Calculated properties

a search for surface states (r2SCAN) predicts that CdAs₂ (cadmium diarsenide) (space group I4₁22) (remark: may differ on a face or cut of like energy) has a computed in-gap extent of unoccupied surface states below the bulk CBM of 0.00 eV, a computed band gap narrowing due to occupied surface states of 0.03 eV and a computed total extent of surface states into the band gap of 0.03 eV.
r2SCAN+rVV10 predicts that LiHf3N4 (space group I4/mmm) has a K0 of 247 GPa.
r2SCAN predicts that HfNbGe (space group I4/mmm) has an atomic volume of 18.2 Å^3/atom.
r2SCAN+rVV10 gives Y₅Ir₂O₁₂ (space group C2/m) an atomic volume of 13.1 Å^3/atom.
r2SCAN predicts that a (123)-oriented surface of Ca₃Cd₃Ga₈ (space group Immm) has an E_vac − EF of 3.90 eV.
a learned potential, on a structure that the potential relaxed and DFT didn't predicts that MgF₂ (magnesium difluoride) (space group Fm3̄m) has a V_MLIP (MLIP-relaxed geometry, not DFT-relaxed) of 9.76 Å^3/atom, a formation energy from a machine-learning potential on its own relaxed structure without DFT relaxation of -3.729 eV atom⁻¹ and a ΔE_MLIP vs. competing phases (MLIP-relaxed, not DFT-relaxed) of 163 meV/atom. As measured, MgF2 (P42/mnm) has a volume of 10.73 Å³/atom (diffraction) and a formation enthalpy of -1124.2 kJ/mol (298 K).
r2SCAN predicts that a (202̄1)-oriented surface of GdCo₃Ga₂ (space group P6/mmm) has an E_vac − EF of 4.20 eV.
r2SCAN predicts that TmCo₂Si₂ (space group I4/mmm) has a K0 of 166 GPa.
r2SCAN+U gives HfNb8Mo7O32 (space group Fmm2) a D_calc of 6.06 g/cc, a decomposition energy ΔEd (compound minus competing phases) of 13 meV/atom and a density of states at the Fermi level of 0.12 per eV per atom.
PBEsol gives B19 WIr an atomic volume of 14.7 Å^3/atom. Measurements on WIr (Pmma) find a volume of 14.78 Å³/atom (diffraction).
r2SCAN predicts that a Fᵢ center in W₂C (tungsten semicarbide) (space group Pbcn) has a binding energy of a single interstitial F atom of -0.38 eV, a ΔV on adding one F atom of 10.6 Å^3 and a M_tot(host cell + one F atom) − M_tot(host cell) of 0.00 μB.
r2SCAN+rVV10 gives Sb2Te2S (space group R-3m) a formation energy from the elements of -0.19 eV atom⁻¹.
r2SCAN+U gives a neutral Va_Mo center in CaMo₂O₄ (space group Fd3̄m) (Mo-rich) a formation enthalpy of 2.57 eV.
r2SCAN predicts that DyZrN₂ (space group R3̄m) has an atomic volume of 13.1 Å^3/atom.
G0W0@r2SCAN, before the exciton predicts that Ag₁₆TiSi₇S₂₄ (space group P1) has a computed fundamental gap from G0W0 without electron–hole interaction of 2.50 eV.
HSE06, as a correction to r2SCAN gives a (001)-oriented surface of Ca₃MoO₆ (space group P2₁/c) (against: SiC) (remark: from the mean of two faces 0.9 eV apart; about 0.8 eV more on a face of like energy) a HSE06-calculated ionization energy (IE) of 6.50 eV and an EA (HSE06) of 2.70 eV.
DD-r2SCANH with spin-orbit coupling gives AgZnGaS₃ (space group Cm) a computed Eg of 2.34 eV.
r2SCAN gives A15 Ta₃Pt a K0 of 240 GPa.
r2SCAN+rVV10 gives NaBa₂IO₆ (space group Fm3̄m) a net spin moment of 0.00 μ_B/atom.
r2SCAN predicts that a (110)-oriented surface of In₁₇Sn₁₂ (space group I4̄3m) (remark: on (110), next to In) has a DFT-r2SCAN reaction barrier for CO₂ dissociation from the adsorbed molecular precursor of 1.49 eV, a kinetic barrier to dissociative adsorption of CO₂ gas with the r2SCAN meta-GGA of 1.403 eV and a r²SCAN transition state energy for dissociative chemisorption of CO₂ of 1.40 eV.
r2SCAN gives CaFe2O4-type strontium yttrate a net spin moment of 0.00 μ_B/atom.
r2SCAN+rVV10 gives a (1̄11)-oriented surface of Ni₇PtSi₈ (space group P1̄) (no spin) an E_vac − EF of 4.74 eV.
RPBE gives a (121)-oriented surface of BaAu₃In₃ (space group Pmmn) a RPBE ΔE_ads(*N) of 1.46 eV.
r2SCAN+D4 gives the (001) surface of MoTe2 (space group P21/m) a γ_surf of 0.15 J/m².